First-principles data

BaGaSbF (No. 129), (100) surface, 9.6 Å thick film by DFT-PBEsol => E_vac − E_CBM 3.21 eV
rhombohedral germanium telluride, C substitutional on Ge (C_Ge), substitution level 1/27 by DFT-HSE06 => calculated max. energy gap near EF 0.734 eV, calculated energy gap between occupied and unoccupied states 0.734 eV [measured: undoped GeTe (distorted rock salt, R3m): band gap = 0.6 eV]
ordered BeSn₀.₅Si₀.₅P₂ (No. 82), (100) surface, 10.5 Å thick film by DFT-PBEsol => WF 4.94 eV
Mg₉Si₅ (No. 176), Cu substitutional on Mg (Cu_Mg) (11-fold site), substitution level 1/18 by MS-PBEl (remark: doubtful: it includes the strain energy of another functional's geometry) => ΔE_sub 1.06 eV
V₁₀Mo (No. 12), (001) surface, 11.2 Å thick film by DFT-r2SCAN => mean nearest-neighbour (NN) spacing 2.453 Å, separation of the film's two opposite outermost atomic planes 10.08 Å, shortest interatomic distance d_min 2.317 Å
Y2CrMoCSi2 (Cm), (010) surface, 9.3 Å film by PET-OMat-S (machine-learned potential) => γ_surf 1.94 J m-2
Ni₈Al (No. 139), neutral Ni vacancy defect (Vac_Ni) (next to 2 Al and 10 Ni), 27 atoms per supercell by DFT-r2SCAN => density of states within about 0.4 eV of the Fermi energy 1.026 states/eV per atom, spin polarisation near the Fermi level -62.19 %, total spin magnetic moment of the cell 12.35 μB, largest atomic spin magnetic moment 0.662 μB
RuPd₈ (No. 139) by DFT-r2SCAN => volumetric mass density 11.70 g/cc
SrAg₂Al₂ (No. 129), (110) surface, 8.8 Å thick film by HSE12s => density of states within about 0.2 eV of the Fermi energy 0.456 states/eV per atom
YAP (yttrium orthoaluminate), C substitutional on O (C_O) (5-fold site), substitution level 1/24 by MACE-MPA-0 (machine-learned potential) => ΔE_sub 8.54 eV
CsIBr2 (R-3m) by MACE-MPA-0 (machine-learned potential) => formation energy per atom -1.18 eV per atom
Na₂TiO₃ (No. 15), (001) surface, 10.0 Å thick film by HSE12s => IP 6.29 eV